Computed values

Calculations on wurtzite CuCl (P63mc, hexagonal) with SevenNet-l3i5 (machine-learned potential) yield a lowest optical-branch frequency at the BZ center (negative for an imaginary mode) of 31.75 cm-1.
Calculations on Li2GaAlO4 (C2/m) (-1.5% biaxial strain in the (010) plane) with DFT-PBE (remark: doubtful) yield a hole eff. mass (directional harmonic avg.) of 1.676 m_e.
Calculations on Co3PdB2 (Fmm2, orthorhombic) (uniaxial [001] strain of +3%) with WC yield a magnetic moment of 0.5 μB per atom.
With DFT-PBEsol, we obtain for MnVAs2Br2 (Pm, monoclinic) (external pressure of 0.5 GPa) a calculated bandgap of 0.0 eV.
With DFT-PBEsol, we obtain for theta-TaN (P-6m2, hexagonal) (ε_biax = +1% in the (0001) plane) a unit-cell parameter a of 2.953 angstrom, a cell length c of 2.860 angstrom, a ρ of 14.98 g/cm3, a mean nearest-neighbour (NN) spacing of 2.225 angstrom, a shortest bond length from N to its first coordination sphere of 2.225 angstrom and a maximum first-shell N–neighbour separation r_max of 2.225 angstrom. Experimentally, unstrained TaN (B_h, P-6m2) has a = 2.936, c = 2.885 Å. Experimentally, unstrained TaN (hexagonal, P-62m) has a density of 14.36 g/cm³ (theoretical (X-ray) density).
Calculations on Zn2SnSe2Te (I4/mmm, tetragonal) with DFT (LDA) yield a mean atomic volume of 22 Å³/atom.
Calculations on Sr2CuWO6 (I4/m, tetragonal) with DFT (LDA) yield a density of states within about 0.2 eV of the Fermi energy of 0.164 states/eV per atom, an electron spin polarization in an energy window around E_F of 19.69 % and a maximum site-projected spin moment of 0.433 μB. Experimentally, Sr2CuWO6 (I4/m) has an ordered moment of 0.57 μB (for Cu, 3 K, high-flux neutron powder diffraction).
With WC, we obtain for ordered Sn0.5Si2.5Ge2C (Pm, monoclinic) (ε_biax = -0.5% in the (001) plane) (remark: doubtful) a density of states within about 0.4 eV of the Fermi energy of 0.207 states/eV per atom.
Calculations on TaNbAs2P2 (Cm) with DFT-PBEsol yield a shortest bond length from Nb to its first coordination sphere of 2.562 angstrom and a maximum first-shell Nb–neighbour separation r_max of 3.306 angstrom.
With HSE06@PBE, we obtain for TaNbO5 (Pmc21, orthorhombic) a calculated smallest valence-to-conduction band gap at the same k-point of 4.548 eV.
Calculations on ordered Ga0.5Al0.5N (P3m1, trigonal) (uniaxial [1-100] strain of -1.5%) with MACE-MPA-0 (machine-learned potential) (remark: without LO-TO splitting) yield a top zone-centre optical mode of 703 cm-1.
Calculations on a 2D sheet of FeCl3 with HSE03 yield an electron affinity (EA) of 5.8 eV.
With DFT-HSE06, we obtain for CdSnO2 (P4mm, tetragonal) (external pressure of 2 GPa) a calculated bandgap of 1.0 eV.
Calculations on MgCdS2 (P3m1) with vdW-DF-C09 yield a lowest optical-branch frequency at the BZ center (negative for an imaginary mode) of 61.22 cm-1.
With DFT-r2SCAN, we obtain for ordered Hf1.5Zr1.5N2O3 (Cm, monoclinic) (under +2.25% shear between [001] and [100]) (remark: doubtful) a hole eff. mass (directional harmonic avg.) of 1.418 m_e.
With DFT (LDA), we obtain for a 2D sheet of CoCl2 (+3.6% equibiaxial in-plane strain) a magnetic moment of 1.0 μB per atom.
Calculations on Ti2N2O (Cmc21, orthorhombic) (ε_biax = +1.5% in the (010) plane) with DFT-PBEsol yield a unit-cell parameter a of 10.18 angstrom, a cell length b of 5.833 angstrom, a cell length c of 5.508 angstrom, a ρ of 2.839 g/cm3, a mean nearest-neighbour (NN) spacing of 1.847 angstrom and a shortest bond length from O to its first coordination sphere of 1.821 angstrom.
Calculations on HfNbTi2O8 (Pmmm) (-3.6% biaxial strain in the (001) plane, other dimensions held) with DFT-PBEsol yield a calculated bandgap of 0.0 eV.
With revPBE, we obtain for a sheet of ZrTiSe4 a calculated bandgap of 0.0 eV.
With rev-vdW-DF2, we obtain for Sn2SbS2I3 (Cmcm) (+2% biaxial strain in the (010) plane) a calculated bandgap of 0.6 eV. When unstrained Sn2SbS2I3 (Cmcm) is measured, the band gap is 1.5 eV (photoconductivity).
With DFT-r2SCAN, we obtain for Nb2CN (I4/mmm) a ΔH_f of -0.9 eV/atom.
With DFT-r2SCAN, we obtain for ordered Hg0.5Zn0.5Te (R3m, rhombohedral) a mean atomic volume of 32 Å³/atom.
Calculations on Cs2LiLuCl6 (R-3m, rhombohedral) with DFT-r2SCAN yield a mean atomic volume of 29 Å³/atom.
Calculations on ordered W0.5Mo0.5SSe (P-6m2, hexagonal) (ε_biax = -1.5% in the (0001) plane) with PBE+D3(BJ) yield a lowest optical-branch frequency at the BZ center (negative for an imaginary mode) of 34.03 cm-1.